Simulation summary

Al2Br2SSe (No. 6) by G0W0+BSE -> optical transition energy (median) 8.221 eV
AlNi2Si2 (No. 164) by HSEsol -> N(E) within ~0.4 eV of EF 0.192 states/eV per atom
HfTe4Ti (No. 10) by r²SCAN+D3(BJ) -> E_form -0.90 eV per atom
Hf2SiGeO8 (I-4m2), 1 + 1 superlattice by PBEsol -> directionally averaged hole effective mass (harmonic mean) 2.703 m0
Al5Cu (No. 123) by HSE06 -> N(E) within ~0.4 eV of EF 0.294 states/eV per atom
BCCoSc (No. 25), 1 + 1 superlattice by r2SCAN -> bulk modulus 161 GPa
HfInN2 (No. 123), 3 + 3 superlattice by PBEsol -> computed band gap 0.00 eV
ClCrS, sheet, two layers, turned 180°, Cl over Cl by r²SCAN+rVV10 (remark: doubtful) -> CBM depth below vacuum 5.63 eV
NiAs-type IrSn by revTPSS -> V/N 19.2 Å^3/atom; vs expt.: volume = 19.05 Å³/atom (diffraction)
Cr3Fe3N2 (No. 150), 1 + 1 superlattice by MACE-MPA-0 (machine-learned potential) -> Debye temperature from elastic wave velocities 584.0 K
Cr3Sn2V3 (No. 148), 2 + 2 superlattice by rVV10 -> N(E) within ~0.4 eV of EF 0.772 states/eV per atom
BaGe4Ni2SrZn2 (No. 21) by PET-OMat-S (machine-learned potential) -> V/N 19.9 Å^3/atom
CrPt2V (No. 123), 3 + 3 superlattice by PBEsol+DMFT -> largest lasting magnetic moment of any d shell in the paramagnetic regime 2.134 μ_B, maximum equal-time d-shell moment 2.867 μ_B
BaCa2SnO (P4/mmm) by MACE-MPA-0+D3(BJ) (machine-learned potential) -> E_form -1.62 eV per atom
TiSiO4 (I41md) by PBEsol -> directionally averaged hole effective mass (harmonic mean) 1.539 m0
AlCdFe6 (No. 200), 1 + 1 superlattice by PBEsol -> V/N 12.4 Å^3/atom
BCNi2 (No. 38), 3 + 3 superlattice by r2SCAN -> V/N 8.1 Å^3/atom
Co5Cu (P-6m2) by r2SCAN -> computed band gap 0.00 eV
CaMgP4Pb2 (No. 82), 3 + 3 superlattice by r2SCAN -> V/N 28.7 Å^3/atom
FSY (No. 12) by PBEsol -> E_form -3.00 eV per atom
Sr2La2LiCuS2Te4 (Amm2), 1 + 1 superlattice by PET-OMat-S (machine-learned potential) -> maximum phonon frequency at Γ (simulation cell) 355.9 1/cm
NbMoWAl (P4/mmm), 1 + 1 superlattice by LDA -> N(E) within ~0.4 eV of EF 0.867 states/eV per atom
BiInAsP (R3m), 2 + 2 superlattice by PET-OMAD-S (machine-learned potential) -> E_form 0.07 eV per atom
Co4FePt (No. 38) by r2SCAN -> N(E) within ~0.4 eV of EF 0.779 states/eV per atom, spin polarization around the Fermi energy -66.04 %, maximum spin magnetic moment on a single atom 2.948 μ_B